Simulation summary

Formula; Symmetry; System; Method; Remark; Result; observed
TiW7; Im-3m; neutral W vacancy (next to 2 Ti and 6 W), 32-atom cell; DFT-r2SCAN; -; DOS within ~0.4 eV of E_F 0.559 states/eV per atom; -
FeB4O7; Cmcm; Al substituting for Fe, 1 in 4; HSE12; -; "calculated occupied-unoccupied gap 0.565 eV; cell spin magnetic moment 11 Bohr magnetons; maximum spin magnetic moment on a single atom 3.572 Bohr magnetons"; -
rhombohedral NiFe₇; R-3m, No. 166; Va_Fe× defect (site 2 of 4), simulation box of 32 atoms; optPBE-vdW; -; "DOS within ~0.4 eV of E_F 1.003 states/eV per atom; spin polarization near the Fermi level -28.10 %; cell spin magnetic moment 71.07 Bohr magnetons; maximum spin magnetic moment on a single atom 2.736 Bohr magnetons"; -
AuPd₂Ca₃; -; (110) film, approx. thickness 7 Å, Hg instead of the outermost Au; DFT-HSE06; -; calculated VBM–CBM gap 0.0 eV; -
Ta3Nb2V2N7; P3m1; Bi substituting for Ta (site 3 of 3), 16.7% Bi; WC; doubtful; "cell spin magnetic moment 0.177 Bohr magnetons; maximum spin magnetic moment on a single atom 0.023 Bohr magnetons"; -
monoclinic YLaO₃; C2/m, No. 12; -; DFT-r2SCAN; -; "harmonic mean of the directional hole effective masses 1.993 m_0; arithmetic mean of the Voigt and Reuss shear moduli 46.43 GPa; modulus of elasticity (Hill average) 124.5 GPa; enthalpy of mixing ΔH_mix from the P-3m1 end members La₂O₃ and Y₂O₃ 28.33 meV/atom; Voigt-Reuss-Hill Poisson ratio ν_VRH 0.341; polycrystalline longitudinal elastic wave velocity v_l 5.629 km s⁻¹"; -
Mg5GaSn; P4/mmm; Cd substituting for Ga, 1 in 8; DFT-r2SCAN; doubtful; DOS within ~0.4 eV of E_F 0.255 states/eV per atom; -
A15 PtMo₃; -; -; DFT-PBEsol; -; DOS within ~0.4 eV of E_F 0.965 states/eV per atom; -
tetragonal ZnCu₂Br₄; P-42m, No. 111; -; BLYP+U; -; cell volume per atom 29 Å^3/atom; -
trigonal GaIn₃As₄(11-20) surface; P3m1, No. 156; 6.3 Å thin film; r²SCAN+D4; -; electron affinity 4.2 eV; -
tetragonal Fe₂V₃; P4/mmm, No. 123; -; DFT-PBEsol; -; "DOS within ~0.2 eV of E_F 1.212 states/eV per atom; arithmetic mean of the Voigt and Reuss shear moduli 67.90 GPa; modulus of elasticity (Hill average) 185.6 GPa; C11 315.5 GPa; C12 206.3 GPa; C13 177.8 GPa"; -
ZrSn2S4Se2; C2/m; I substituting for Se, 1 in 12; r²SCAN+D3(BJ); -; "lattice constant a 13.96 angstrom; unit-cell edge length b 3.713 angstrom; length of lattice vector c 8.827 angstrom; mean dopant-site bond length (CN = 3) 3.033 angstrom; volume change per atom 1.626 %"; -
monoclinic V₂BeO₆; C2, No. 5; Va_O× defect (site 1 of 3), simulation box of 36 atoms; DFT-HSE06; doubtful: differences from other cells or methods may come from unequal k-meshes, smearings or other settings; maximum spin magnetic moment on a single atom 0.774 Bohr magnetons; -
Cs2CdGeTe4; I-42m; (100) surface, 18.0 Å film; DFT-HSE06; -; calculated lowest direct bandgap 1.810 eV; -
Ba2AuP; R-3m; neutral Ba interstitial, 28-atom cell; DFT-r2SCAN; -; "calculated width of the largest electronic gap close to E_F 0.625 eV; calculated occupied-unoccupied gap 0.102 eV"; -
Mg3Cd3Zn2O8; Amm2; neutral Mg vacancy (site 2 of 3), 32-atom cell; DFT-HSE06; -; cell spin magnetic moment 2 Bohr magnetons; -
delafossite CuYO₂; R-3m, No. 166; P_O defect, on 1 of 26 sublattice sites; DFT-HSE06; -; energy of substitution 6.3 eV; -
tetragonal GaInLa₂; P4/mmm, No. 123; Cu_Ga defect, on 1 of 8 sublattice sites; DFT-HSE06; -; energy of substitution 1.0 eV; -
monoclinic TaLi₃O₄(010) surface; C2/m, No. 12; 6.1 Å thin film; DFT-r2SCAN; -; calculated lowest direct bandgap 4.932 eV; bulk TaLi3O4 (alloy, Fm-3m): smallest direct gap 4.95 eV (diffuse reflectance)
URu2Si2; C2/m; Y substituting for U, 1 in 6; DFT-PBEsol; -; energy of substitution -1.6 eV; -
cubic AlRhRuTi; F-43m, No. 216; -; r²SCAN+rVV10; doubtful: the gap is so narrow that the bands may be crossed or inverted; calculated lowest direct bandgap 0.130 eV; -
tetragonal ZnMg₂N₂(100) surface; I4/mmm, No. 139; 4.7 Å thin film; DFT (LDA); doubtful: it includes the strain energy of another functional's geometry; surface energy σ 1.9 J m⁻²; -
tetragonal Al₄Ga₄Fe₄Sc; I4/mmm, No. 139; Fe_Ga× defect, simulation box of 26 atoms; DFT-HSE06; -; "DOS within ~0.4 eV of E_F 0.298 states/eV per atom; spin polarization near the Fermi level -23.07 %; cell spin magnetic moment 21.72 Bohr magnetons; maximum spin magnetic moment on a single atom 3.134 Bohr magnetons"; -
cubic NiSi₂; Fm-3m, No. 225; -; GAM; -; DOS within ~0.4 eV of E_F 0.297 states/eV per atom; -
cubic SiSn; I2₁3, No. 199; -; PET-MAD-S 1.6 (machine-learned potential); -; cell volume per atom 24 Å^3/atom; -
monoclinic Au₄HfSc(010) surface; C2/m, No. 12; 3.5 Å thin film; DFT-HSE06; -; calculated VBM–CBM gap 0.0 eV; -
hexagonal BiCuCa; P-62m, No. 189; -; DFT-r2SCAN; -; DOS within ~0.2 eV of E_F 0.022 states/eV per atom; -
monoclinic ZnCd₂MgO₄; Cm, No. 8; Al_Mg defect (site 1 of 2), on 1 of 4 sublattice sites; PET-OMat-S (machine-learned potential); -; energy of substitution -1.0 eV; -
rhombohedral Y₂AsSb; R-3m, No. 166; -; DFT-HSE06; -; DOS within ~0.4 eV of E_F 0.098 states/eV per atom; -
PdNi4; -; (110) film, about 8 Å thick ({210} on the underlying cubic axes), with Co for the outermost Ni; DFT-r2SCAN; -; WF 4.3 eV; -
trigonal Mo₂Nb₃HfN₆; P3m1, No. 156; O_N defect (site 5 of 6), dopant: O, 16.7%; PBEsol+DMFT; -; "largest lasting magnetic moment of any d shell in the paramagnetic regime 0.236 Bohr magnetons; maximum equal-time d-shell moment 1.835 Bohr magnetons"; -
orthorhombic Ni₄Co₂Fe₃Mn; Pmm2, No. 25; -; DFT-PBEsol; doubtful; mean Co–neighbor distance (12 nearest neighbors) 2.457 angstrom; -